Calculated properties

When GeSi₇ (Pm, #6) is calculated with r2SCAN, the lowest ω_opt(Γ) (< 0 if imaginary) is 90.53 cm⁻¹.
We ran PET-OMat-S+D3(BJ) (machine-learned potential) on HgZnS₂ (P3m1, #156) (under biaxial strain of -2.4% in the (0001) plane) and found that its energy relative to the unstrained structure is 8.872 meV atom⁻¹ and its avg. in-plane stress (+ = tension) is -2.655 GPa.
We ran PET-OMat-S (machine-learned potential) on 2H-GaP and found that its Hill shear modulus is 47.26 GPa, its Young's modulus (Voigt–Reuss–Hill average) is 117.7 GPa, its C11 is 144.6 GPa, its C12 is 52.40 GPa, its C13 is 30.84 GPa and its C33 is 174.4 GPa. As measured, GaP (F-43m) has a shear modulus of 56 GPa (polycrystal, 298 K). As measured, GaP (zincblende, F-43m) has a Young's modulus of 142.9 GPa (isotropic polycrystal average).
We ran LDA on a 2D sheet of PbTiSe₃ and found that its electronic density of states near the Fermi level (within about 0.2 eV) is 0.384 states/eV per atom.
When CsICl2 (R-3m) (+4.5% shear strain between [0001] and [1-100]) is calculated with PBEsol, the average nearest-neighbor distance is 2.805 Å, the d_min(Cl–first shell) is 2.540 Å and the first-shell Cl bond distance (max.) is 2.540 Å.
We ran BLYP+D3 on CdZnSeTe (Pmm2, #25) ((100) in-plane biaxial strain of -2.4%, no out-of-plane cell relaxation) and found that its lowest ω_opt(Γ) (< 0 if imaginary) is 32.70 cm⁻¹.
When KCoF₃ (P4/mmm, #123) is calculated with LDA (remark: doubtful), the electronic density of states near the Fermi level (within about 0.4 eV) is 0.688 states/eV per atom.
When SnSi₄C₅ (Imm2, #44) ((001) in-plane biaxial strain of +1%, no out-of-plane cell relaxation) is calculated with GFN1-xTB (tight binding), the calculated minimum direct band gap is 1.858 eV.
When WMoC (P3m1, #156) is calculated with PBE, the electronic density of states near the Fermi level (within about 0.2 eV) is 0.459 states/eV per atom and the mean carrier speed at the Fermi energy is 6.622 10⁵ m/s.
When W₂CrS₆O₃ (Cmmm, #65) is calculated with PET-OMat-S (machine-learned potential) (remark: doubtful: it relaxed to a cell whose proportions differ from the given one's by over 8%), the V/N is 25.1 Å3/atom.
When PbZnSSe (P-6m2, #187) is calculated with rev-vdW-DF2, the crystallographic density D_x is 5.451 g cm⁻³, the average nearest-neighbor distance is 2.523 Å, the lattice parameter along the a axis is 4.021 Å and the average Pb-site bond length (3 nearest neighbors) is 2.720 Å.
When RuPd2Co3Si3 (Amm2) is calculated with LDA, the net spin moment is 0.07 Bohr magnetons per atom.
When Ca₂CdZn₂O₅ (R3m, #160) is calculated with MACE-MPA-0 (machine-learned potential), the lowest ω_opt(Γ) (< 0 if imaginary) is 30.55 cm⁻¹.
We ran PBEsol on HfSiO₄ (F-43m, #216) (under biaxial strain of -0.75% in the (001) plane) and found that its V/N is 22.8 Å3/atom. Experimentally, unstrained HfSiO4 (I41/amd) has a volume of 10.73 Å³/atom (diffraction).
When TaVCN (P4/mmm, #123) is calculated with PBE, the formation energy from the elements is -0.72 eV/atom.
When MgZnGe₂O₆ (Pmc2₁, #26) is calculated with PBE, the formation energy from the elements is -1.75 eV/atom.
When GdFeCo₃B (P6/mmm, #191) is calculated with PBE+U, the lattice parameter along the a axis is 5.082 Å and the c is 6.798 Å.
When A15 V₃Ga (under biaxial strain of +2% in the (001) plane) is calculated with PET-OMat-S (machine-learned potential), the energy relative to the unstrained structure is 3.657 meV atom⁻¹ and the avg. in-plane stress (+ = tension) is 2.980 GPa.
When InGaAlN₃ (Imm2, #44) (under biaxial strain of +3.6% in the (001) plane) is calculated with PBEsol, the electron effective mass m* is 0.14 m_0.
When SnSi₃CGe₃ (Cm, #8) is calculated with PBEsol, the d_min(Si–first shell) is 1.898 Å and the first-shell Si bond distance (max.) is 2.384 Å.
When ScF₃ (Fm-3m, #225) is calculated with LDA, the lowest ω_opt(Γ) (< 0 if imaginary) is -194.2 cm⁻¹.
We ran rVV10 on SnO2 (P42/nmc) and found that its calculated band gap is 0.76 eV. As measured, SnO2 (rutile, P42/mnm) has a band gap of 3.7 eV.
When open-framework Si (Si24) (pressurized to 6 GPa) is calculated with GLLB-SC, the calculated minimum direct band gap is 0.863 eV. Experiment gives Si (Cmcm) at ambient pressure a smallest direct gap of 1.51 eV (single crystal, optical absorption).
When NiAg₁₁Sn₃Sb (Pm, #6) (under biaxial strain of -3% in the (100) plane) is calculated with r2SCAN, the lattice parameter along the a axis is 5.419 Å, the unit-cell parameter b is 4.604 Å, the c is 11.72 Å, the crystallographic density D_x is 9.792 g cm⁻³, the average nearest-neighbor distance is 2.802 Å and the d_min(Sb–first shell) is 2.585 Å.